[PBEsol] hexagonal cadmium telluride in P63mc: bulk modulus B = 42 GPa; vs measured: CdTe (F-43m): bulk modulus 42.4 GPa